Computed values

Compound, Space group, System, Functional, Remark, Result, lab value
chalcopyrite copper gallium disulfide, -, -0.75% uniaxial strain along [100], PET-OMat-S (machine-learned potential), -, volume per atom 19.1 Å^3/atom, unstrained CuGaS2 (I-42d): volume 18.75 Å³/atom (diffraction)
ZrMo₃S₂Te₆, P3m1, on the lattice of TiMo3S2Te6, LDA, -, N(E) within ~0.4 eV of EF 0.402 states/eV per atom, -
Cu4CdHgBr8, Amm2, -, PBEsol, doubtful: the gap is so narrow that the bands may be inverted, mh* (harmonic average over directions) 0.412 m₀, -
PdTa2Se6, C2/m, -, r²SCAN+D3(BJ), -, N(E) within ~0.2 eV of EF 0.476 states/eV per atom, -